Within PET-OMat-S (machine-learned potential), Ba1 Sn2 Zn2 (No. 129) is found to have a volume of 26.4 Å³/atom. Measurements on Ba1 Sn2 Zn2 (P4/nmm) find a volume of 24.92 Å³/atom (diffraction).
delafossite CuRhO₂ (No. 166) was studied in optB88-vdW, where its volume equals 12.1 Å³/atom. When CuRhO2 (R-3m) is measured, the volume is 11.71 Å³/atom (diffraction).
Sc4Fe2InAl (Pmmm) (-2.4% biaxial strain in the (010) plane) was studied in MACE-MPA-0 (machine-learned potential), where its volume equals 17.7 Å³/atom.
Within PBE, rock-salt SnTe is found to have a volume of 32.9 Å³/atom. When it is measured, the volume is 31.11 Å³/atom (diffraction).
Co2 K1 O6 Y1 (No. 123) was studied in SevenNet-0 (machine-learned potential), where its volume equals 11.3 Å³/atom.
Within rigid-ion Morse (force field), O6 Si2 Sn1 (No. 5) (uniaxial strain ε = -1% along [100]) (remark: doubtful: it relaxed to a cell whose proportions differ from the given one's by over 8%) is found to have a volume of 14.7 Å³/atom.
AlB5N6 (P-6m2) was studied in r2SCAN+D3(BJ), where its volume equals 10.1 Å³/atom.
Within rev-vdW-DF2, ordered Hf₀.₅Zr₀.₅Se₂ (No. 12) (biaxially strained by +0.5% in the (100) plane) is found to have a volume of 25.6 Å³/atom.
Se5 Te1 Zr3 (No. 156) was studied in PBE+D3(BJ), where its volume equals 24.8 Å³/atom.
Within PBE, Pt6TiSi2 (P-6) (-2% biaxial strain in the (0001) plane) is found to have a volume of 15.2 Å³/atom.
AlPS4 (P-42c) (+2% biaxial strain in the (001) plane) was studied in rev-vdW-DF2, where its volume equals 24.5 Å³/atom. Measurements on unstrained AlPS4 (P222) find a volume of 23.99 Å³/atom (diffraction).
Within PET-OMat-S (machine-learned potential), MgZn2O3 (Immm) is found to have a volume of 10.0 Å³/atom.
ordered Ba₀.₅Sr₀.₅HfO₃ (No. 123) was studied in PBEsol, where its volume equals 14.2 Å³/atom.
Within LDA, ordered In₀.₅Al₀.₅Sb₀.₂₅As₀.₇₅ (No. 160) is found to have a volume of 26.3 Å³/atom.
C1 N3 Ti8 (No. 21) (biaxially strained by +3% in the (001) plane) was studied in PBEsol, where its volume equals 13.0 Å³/atom.
InB4AlSb6 (Cm) was studied in PET-OMAD-S (machine-learned potential), where its volume equals 21.9 Å³/atom.